Task: estimate the DFT (LDA) result for an isolated sheet of ZrMo2O8 (space group P-3m1) (1L).
Answer: calculated energy band gap 3.23 eV

Q: What does DFT (LDA) give for the (001) surface of Sc2AlN3 (space group Immm) (18.5 Å film)?
A: The conduction band minimum below the vacuum level is 3.10 eV.

Task: estimate the DFT (PBE) result for a Mg_Bi center in a sheet of BiSbSeTe2 (1/4 substitution) (remark: doubtful).
Answer: E_vac − EF 5.18 eV

Measurements on bulk LuNi2B2C (I4/mmm) find a band gap of 0 eV (a metal, no gap).
Q: What does DFT (PBE) give for LuNi2B2C (100) (space group I4/mmm) (slab thickness = 3.4 Å)?
A: The calculated energy band gap is 0.00 eV.

Task: estimate the MACE-MPA-0+D3(BJ) (machine-learned potential) result for GaAl4Sb5 (space group Imm2).
Answer: formation energy from the elements -0.09 eV/atom

Task: estimate the DFT (PBE) result for a neutral Co vacancy in LiCoF4 (space group P21/c) (36-atom cell) (remark: not the ground state).
Answer: average outward relaxation of the first-neighbor shell around the defect 0.241 Å and maximum change in position of a host atom 0.415 Å

Q: What does PET-OMAD-S (machine-learned potential) give for a neutral Vac_Si center (site 1 of 5) in GeSi7 (space group Amm2) (32-atom cell, Si-rich growth conditions)?
A: The defect formation energy is 2.87 eV.

Task: estimate the HSE06@PBE result for an isolated sheet of In4Se3S (space group Cm) (1L).
Answer: calculated minimum direct energy gap 2.514 eV

Task: estimate the DFT (PBE) result for a neutral Vac_Zn center (site 1 of 3) in CdZn3O4 (space group P3m1) (32-atom supercell).
Answer: average outward relaxation of the first-neighbor shell around the defect 0.194 Å and maximum change in position of a host atom 0.218 Å

Q: What does DFT (PBE) give for a neutral Si_Ge center (6-fold site) in SnGe4SiN8 (space group C2/m) (28-atom supercell)?
A: The average outward relaxation of the first-neighbor shell around the defect is -0.069 Å and the maximum change in position of a host atom is 0.076 Å.

Task: estimate the DFT (PBEsol) result for VCo3N (space group P4/mmm).
Answer: length of lattice vector a 3.646 Å, c 3.816 Å, D_calc 7.911 g cm⁻³, average nearest-neighbor distance 1.991 Å and average distance d_avg from Co to the 2 nearest atoms 2.075 Å

Q: What does DFT (r2SCAN) give for the (010) surface of FeNiB2 (space group Pmc21) (7.9 Å film) (remark: doubtful: it includes the strain energy of another functional's geometry)?
A: The surface formation energy is 2.92 J/m2.

Q: What does DFT (r2SCAN) give for a Hg_Al center in ThAl4C4 (space group I4/m) (1/12 substitution)?
A: The length of lattice vector a is 8.298 Å, the c is 3.357 Å, the average distance from the impurity site to the 4 nearest atoms is 2.319 Å and the change in cell volume per atom is 2.609 %.

Task: estimate the PBE+D3 result for an isolated sheet of InGaS2 (space group R3m) (1L) (remark: doubtful).
Answer: ionisation energy 6.53 eV

Task: estimate the DFT (PBEsol) result for CdHgZnTe3 (010) (space group Imm2) (slab thickness = 4.5 Å).
Answer: average nearest-neighbor distance 2.655 Å, film thickness (nucleus to nucleus) 2.796 Å and separation of the closest pair of atoms 2.555 Å

Q: What does MS2 give for a neutral W vacancy in Li2NiW2O8 (space group P-1) (26-atom cell, from the pure elements) (remark: doubtful: it includes the strain energy of another functional's geometry)?
A: The defect formation energy is 13.51 eV.

Task: estimate the DFT (PBEsol) result for a neutral Vac_S center in a sheet of TiS2 (48-atom supercell) (remark: doubtful: the moment doesn't fit the electron count, so bands are partly filled on this k-mesh).
Answer: calculated maximum gap around the Fermi energy 0.210 eV and calculated HOMO-LUMO gap 0.000 eV

Task: estimate the DFT (PBEsol) result for Al3GaP4 (010) (space group Cm) (slab thickness = 7.7 Å).
Answer: conduction band minimum below the vacuum level 4.00 eV

Measurements on KO3Cl (P21/m) find a formation enthalpy of -397.7 kJ/mol (298.15 K, National Bureau of Standards evaluation of thermochemical measurements).
Task: estimate the SevenNet-l3i5 (machine-learned potential) result for monoclinic KO3Cl (space group P21/m).
Answer: formation energy from the elements -0.75 eV/atom

Q: What does DFT (r2SCAN) give for a Ga_Si center in Ti2SiGe (space group C2/m) (1/7 substitution)?
A: The length of lattice vector a is 5.703 Å, the unit cell dimension b is 7.597 Å, the c is 2.854 Å, the average distance from the impurity site to the 12 nearest atoms is 2.814 Å and the change in cell volume per atom is -0.006 %.

Task: estimate the PET-MAD-S 1.6 (machine-learned potential) result for Al4PAs2Sb (space group P3m1).
Answer: formation energy from the elements -0.50 eV/atom

Q: What does DFT (PBEsol) give for NbMo5 (010) (space group Cmmm) (slab thickness = 6.7 Å)?
A: The density of electronic states g(E) within roughly 0.2 eV on either side of the Fermi level is 0.946 states/eV per atom.

Q: What does DFT (PBEsol) give for Ca3CdN2I2 (space group Cmm2)?
A: The mean atomic volume is 27.8 Å^3/atom.

In experiments on MgSiO3 (akimotoite), the bulk modulus is 212 GPa (adiabatic).
Task: estimate the MACE-MPA-0 (machine-learned potential) result for MgSiO3 (space group R3c).
Answer: bulk elastic modulus 216 GPa

Q: What does PBE+D3(BJ) give for an isolated sheet of TiSn2Se6 (space group C2/m) (1L)?
A: The average nearest-neighbor distance is 2.634 Å, the vertical height h between the lowest and highest atoms is 3.247 Å, the length of lattice vector a is 3.682 Å and the unit cell dimension b is 19.71 Å.

Task: estimate the DFT (LDA) result for an O_N center (next to 4 Al) in GaAlN2 (space group P3m1) (25% O substitution) (remark: doubtful).
Answer: net spin magnetic moment per cell 0.293 μ_B and largest single-site spin moment (m_max) 0.045 μ_B

Q: What does DFT (PBE) give for SiGe3O8 (space group P-4m2)?
A: The D_calc is 2.559 g cm⁻³, the average nearest-neighbor distance is 1.682 Å, the length of lattice vector a is 5.550 Å, the c is 7.877 Å, the average distance d_avg from Si to the 4 nearest atoms is 1.622 Å and the average distance d_avg from Ge to the 4 nearest atoms is 1.728 Å.

Measurements on AlN (wurtzite, P63mc) find an electron affinity of 1.9 eV (298 K).
Task: estimate the DFT (LDA) result for a sheet of AlN (space group P-6m2) (1 layer).
Answer: conduction band minimum below the vacuum level 2.61 eV

Q: What does DFT (PBEsol) give for a vanadium substitutional on titanium in BaPbTi2O6 (space group I4mm) (1/6 substitution) (remark: doubtful: the moment doesn't fit the electron count, so bands are partly filled on this k-mesh)?
A: The net spin magnetic moment per cell is 0.758 μ_B and the largest single-site spin moment (m_max) is 0.633 μ_B.

As measured, BiI3 (R-3) has an ionisation energy of 6.3 eV (film, ultraviolet photoelectron spectroscopy).
Q: What does HSE06@PBE give for a sheet of rhombohedral BiI3 (space group R-3) (1 layer) (remark: doubtful: the k-points may have missed a band edge, or a crossing of bands)?
A: The ionisation energy is 6.96 eV.

In the lab, bulk LaGaO3 (orthorhombic perovskite, Pnma) shows a band gap of 4.4 eV.
Q: What does DFT (PBEsol) give for the (100) surface of orthorhombic LaGaO3 (space group Pnma) (8.3 Å film)?
A: The calculated energy band gap is 2.67 eV.

Q: What does PBE+D3 give for a neutral As_Sb center (site 2 of 2) in Ga4PAsSb2 (space group P3m1) (32-atom cell, chemical potentials of the pure elements)?
A: The defect formation energy is -0.47 eV.